Calculations on Cu4Co4YLaAs4 [Pm, #6] with GGA-PBE (remark: doubtful: it includes the strain energy of another functional's geometry) yield a formation energy of -0.37 eV/atom.
With r2SCAN meta-GGA, we obtain for Ba3Fe2Mn3O12 [P-62m] a magnetic moment of 0.92 μB/atom.
Measurements on ZrO2 (P42/nmc) find a band gap of 5.8 eV (tetragonal). With GW (G₀W₀@PBE), we obtain for tetragonal ZrO2 a calculated band gap of 5.58 eV.
Calculations on GaSc2N3 [I4/mmm, #139] (under uniaxial strain of -2.4% in the [001] direction) with GGA-PBEsol yield a volume of 10.6 Å³/atom.
Calculations on TiHfPb2O6 [P4/mmm, #123] with GGA-PBEsol yield a formation energy of -2.50 eV/atom.
In the lab, unstrained WMgSr2O6 (I4/m) shows a = 5.588, c = 7.945 Å (295 K, powder diffraction). Calculations on tetragonal WMgSr2O6 (-1% isotropic strain within the (001) plane) with GGA-PBE yield a lattice constant a of 5.571 Å, a lattice constant c of 8.117 Å, a density of 6.321 g/cm³, a mean distance to the nearest neighbour of 2.084 Å, a shortest distance from O to its first shell of neighbours of 1.931 Å and a longest distance from O to its first shell of neighbours of 2.110 Å.
Calculations on NbAlO4 [P-4m2, #115] with revPBE yield a volume of 10.2 Å³/atom.
Calculations on MnCdS2 [C2/m, #12] (+2% isotropic strain within the (001) plane) with DFT-LDA yield a magnetic moment of 0.00 μB/atom.
Calculations on Ge3Si2C7 [Cm] (+2.4% biaxial strain in the (100) plane) with r2SCAN meta-GGA yield a density of states within about 0.4 eV of the Fermi level of 0.175 states/eV per atom.
Calculations on Hf3SnPb2O9 [P4/mmm, #123] with PW91 yield a calculated band gap of 2.18 eV.
With CHGNet 0.3.0 (machine-learned potential), we obtain for GeSi3 [P21/m, #11] a volume of 21.3 Å³/atom.
Calculations on Y3AlN4 [Cm] with optB88-vdW (remark: doubtful) yield a hole mass (harmonic mean over directions) of 0.664 m_e.
Calculations on Pb2TeS [R-3m, #166] (under uniaxial strain of +2% in the [11-20] direction) with DFT-LDA yield a volume of 28.6 Å³/atom.
With r2SCAN meta-GGA, we obtain for wurtzite SiGe [P63mc, #186] a bulk modulus of 86 GPa.
Calculations on Ti2SrBaO6 [Fm-3m, #225] (under uniaxial strain of +0.5% in the [110] direction) with PET-OMAD-S (machine-learned potential) yield a volume of 12.2 Å³/atom.
With PBE+D3(BJ), we obtain for AlB5P6 [Amm2] (at 0.5 GPa) a volume of 16.0 Å³/atom.